The (110) surface of PbSn4Te5 (I4/mmm) (9.7 Å film) was studied in DFT (PBEsol), where its ionization energy equals 4.34 eV.

The (010) surface of demicheleite-(I) (bismuth thioiodide) (4.2 Å thick) was studied in MACE-MPA-0 (machine-learned potential), where its surface energy equals 0.12 J/m2.

Within PBE+D3(BJ), Ta substituting for Sn in SnReS3Se (P3m1) (1 in 4) is found to have a lattice constant a of 3.419 Å, a lattice constant c of 12.01 Å, a mean distance from the doped site to its 6 nearest neighbours of 2.511 Å and a change in volume per atom of -0.010 %.

Neutral V_Ga (next to 2 As and 2 P) in Ga2Al3P3As2 (Cm, No. 8) (30-atom supercell, referenced to the pure elements) was studied in SevenNet-l3i5 (machine-learned potential), where its defect formation energy equals 2.74 eV.

MoSiC2(11-20) (R3m, No. 160) (6.2 Å thick) was studied in PET-OMAD-S (machine-learned potential), where its surface energy equals 2.15 J/m2.

Neutral V_O (next to 2 Sn) in Ba2ZrSnO6 (P4/mmm, No. 123) (30-atom supercell, referenced to the pure elements) was studied in DFT (PBEsol), where its defect formation energy equals 4.50 eV.

Within DFT (PBEsol), FeB-type YNi(010) (8.1 Å thick) is found to have a work function of 3.45 eV.

rutile MoO2 (P42/mnm) was studied in DFT (PBEsol), where its volume equals 11.2 Å³/atom. Experiment gives it a volume of 11.02 Å³/atom (diffraction).

A two-dimensional crystal of HfZrN2Cl2 (R3m, No. 160) (2 ML) was studied in optB88-vdW, where its calculated band gap equals 2.01 eV.

Within SCAN, W2MoGe6 (C222, No. 21) (remark: doubtful: it includes the strain energy of another functional's geometry) is found to have an energy of formation of 0.08 eV/atom.

Within DFT (PBE), orthorhombic distrontium silicide(010) (Pnma, No. 62) (10.3 Å thick) is found to have a surface energy of 0.58 J/m2.

A (100) film of NbMo (about 8 Å thick, with Re for the outermost Mo) was studied in WC, where its work function equals 3.53 eV.

cubic lanthanum oxide fluoride(110) (F-43m, No. 216) (8.2 Å thick) was studied in DFT (PBE), where its mean distance to the nearest neighbour equals 2.357 Å, its distance between the film's outermost nuclei equals 6.627 Å and its shortest distance between two atoms equals 2.259 Å.

Sc2PdPtSb2 (P-4m2, No. 115) was studied in DFT (PBEsol), where its density equals 8.424 g/cm³, its mean distance to the nearest neighbour equals 2.722 Å, its mean distance from Pd to its 8 nearest neighbours equals 2.727 Å and its mean distance from Pt to its 8 nearest neighbours equals 2.731 Å.

Within r2SCAN meta-GGA, a sheet of Bi3Sb3Se3Te2S4 (remark: doubtful) is found to have an ionization energy of 5.70 eV.

Within DFT (PBEsol), B2 CoFe(110) (8.0 Å thick) is found to have a net moment of 2.26 μB/atom.